Calculated properties

The (1 0 -1) surface plane of CaP$_{7}$ (No. 14) (Ca-terminated, with 2 P beneath) was studied in DFT-r2SCAN, where its tensile surface stress averaged over directions equals 0.6 N/m.

The (001) surface of Ca2Pt7AlP3 (I-4m2) (ending in half a plane of Ca over P) was studied in DFT-r2SCAN, where its work function equals 2.51 eV.

Ni$_{2}$SiP$_{4}$O$_{14}$ (No. 15) was studied in r²SCAN+U, where its volume equals 11.8 Å³ per atom. Experimentally, Ni2SiP4O14 (C2/c) has a volume of 11.64 Å³/atom (295 K, diffraction).

Within DFT-r2SCAN, the (0001) surface plane of Sc$_{3}$O (No. 193) (terminated by a half layer of O, with 3 Sc beneath) is found to have a tensile surface stress averaged over directions of 0.1 N/m.

Within r²SCAN with HSE06 band edges, Se vacancy in Mg2ZnSe2S (Cmc21) is found to have a zero phonon line (hole capture at charge 0) of 1.80 eV, a relaxation energy (hole capture at charge 0) of 1.23 eV, a mean phonon energy (hole capture at charge 0) of 21 meV, a lower bound on the Huang Rhys factor (hole capture at charge 0) of 59.6 and a classical barrier to nonradiative capture (hole capture at charge 0) of 0.07 eV.

Within DFT-r2SCAN, the (1 1 0) surface plane of Zr$_{3}$HfC$_{4}$ (No. 221) (terminated by a half layer of Zr$_{2}$C$_{2}$, with HfZrC$_{2}$ beneath) is found to have a surface energy of 2.63 J/m².

The (-1 1 1) surface plane of tellurium(IV) oxide (No. 2) (O-terminated, with O and TeO$_{2}$ beneath, from the bulk band edges) was studied in DFT-HSE06, where its ionization potential equals 6.43 eV.

A nearest-neighbor $\mathrm{Li_{i}}$–$\mathrm{Mg_{Zn}}$ pair in zinc(II) oxide was studied in DFT-HSE06, where its binding energy (positive if they attract) (Fermi level at the valence band's top) equals 0.01 eV, its binding energy (positive if they attract) (Fermi level at mid-gap) equals 0.01 eV, its binding energy (positive if they attract) (Fermi level at the conduction band's bottom) equals 0.01 eV and its binding energy (positive if they attract) (between neutral defects) equals 0.01 eV.

$\mathrm{Sr_{i}}$ in strontium tungsten oxide (No. 125) was studied in DD-RSH-CAM (remark: further charges may be stable), where its transition level above valence band (+2/+1) equals 5.12 eV and its transition level below conduction band (+2/+1) equals 2.01 eV.

Within DFT-HSE06, Sn on Bi's site in Sr2BiV3O11 (P-1) is found to have a transition level above valence band (+1/0) of 2.96 eV and a transition level below conduction band (+1/0) of 1.08 eV.

Within DFT-HSE06, the (100) surface of alpha-MnSe (Fm-3m) (ending in MnSe over MnSe, from the bulk band edges) is found to have an electron affinity of 2.86 eV.

The (100) surface of SrSnGeO5 (C2/c) (ending in O over O and SrSnGeO, from the bulk band edges) was studied in DFT-r2SCAN, where its electron affinity equals 3.75 eV.

The (0001) surface plane of Ba$_{3}$BO$_{3}$P (No. 194) (terminated by a half layer of P, with Ba beneath) was studied in DFT-r2SCAN, where its outer atoms move out from slab middle (P) equals -0.37 Å.

The (10-11) surface of GaAl2C (P63/mmc) (ending in Ga over Al and C) was studied in DFT-r2SCAN, where its work function equals 3.97 eV.

$\mathrm{S_{Hg}}$ in HgMg$_{2}$S$_{3}$ (No. 43) (under the most favorable growth conditions for the defect) was studied in r²SCAN with HSE06 band edges (remark: further charges may be stable), where its formation energy with Fermi level in mid gap equals 1.93 eV.

Within r²SCAN on a learned potential's paths, vacancy-mediated Mg self-diffusion in MgB$_{9}$N (No. 166) (ion charge: 2, path: the easiest) is found to have a migration barrier of 1.10 eV.